Simulation summary

Pt₅Cu₃ in P1
functional: DFT (PBEsol)
density of states within about 0.4 eV of the Fermi energy: 0.877 states/eV per atom

perovskite KUO₃
functional: mTASK
maximum site-projected spin moment: 1.153 μB
observed: ordered moment 0.2 μB (for U, roughly, at a low temperature, by neutron diffraction, on a powder)